Computed values

[mBEEF] trigonal BPdTi (space group P-3m1): volume = 12.1 Å³/atom
[vdW-DF3-opt1] α-nitrogen (N), at 3 GPa: volume = 14.9 Å³/atom
[GGA-PBEsol] SnGe2SiSe8 (space group P-4): volume = 27.5 Å³/atom
[GGA-PBEsol] hexagonal AgTeTl (space group P-6m2): volume = 29.1 Å³/atom; vs experiment: AgTeTl (Pnma): volume 27.63 Å³/atom (diffraction)
[GGA-PBEsol] hexagonal AlN2Ti3 (space group P63/mmc): volume = 11.7 Å³/atom
[rVV10] monoclinic Be4S3Te (space group Pm): volume = 18.2 Å³/atom
[GGA-PBEsol] half-Heusler NbRuSb, -1.2% biaxial strain in the (001) plane: volume = 18.9 Å³/atom
[MS0] tetragonal AgMg2Sc3 (space group P4/mmm): volume = 22.0 Å³/atom
[GGA-PBEsol] Y2Sc2AlN5 (space group R-3m): volume = 11.8 Å³/atom
[PET-OMAD-S (machine-learned potential)] trigonal HgMgS2 (space group P3m1): volume = 23.9 Å³/atom
[GGA-PBEsol] orthorhombic GeZr (space group Cmcm), +1.5% biaxial strain in the (001) plane: volume = 18.6 Å³/atom
[CAM-B3LYP] tetragonal Ga2GeTe (space group I-42d): volume = 26.7 Å³/atom
[WC] orthorhombic PbS4Sn3 (space group Cmmm): volume = 24.6 Å³/atom
[PET-MAD-S 1.6 (machine-learned potential)] tetragonal Bi2CdLi2Mg (space group P-4m2): volume = 26.4 Å³/atom
[GGA-PBEsol] rhombohedral AlAsCdS (space group R3m): volume = 23.6 Å³/atom
[PET-OMat-S (machine-learned potential)] monoclinic CCa2Co2Ge2 (space group C2/m): volume = 16.8 Å³/atom
[r²SCAN] trigonal LiRhTe2 (space group P-3m1): volume = 21.9 Å³/atom
[GGA-PBEsol] rhombohedral In2LaO6Sc (space group R-3): volume = 15.0 Å³/atom
[HSE] trigonal S2TeY3 (space group P-3m1): volume = 23.4 Å³/atom
[r²SCAN] Zr6InAl (space group Pm-3): volume = 21.9 Å³/atom
[SevenNet-l3i5 (machine-learned potential)] tetragonal CSi7 (space group P-4m2), at 10 GPa (remark: doubtful: it relaxed to a cell whose proportions differ from the given one's by over 8%): volume = 16.2 Å³/atom
[r²SCAN] triclinic Cd2S3SeZn2 (space group P1): volume = 22.3 Å³/atom
[r²SCAN] wurtzite BeSe (space group P63mc): volume = 17.3 Å³/atom
[HISS] NaSr2LaSe4 (space group P2/m): volume = 29.4 Å³/atom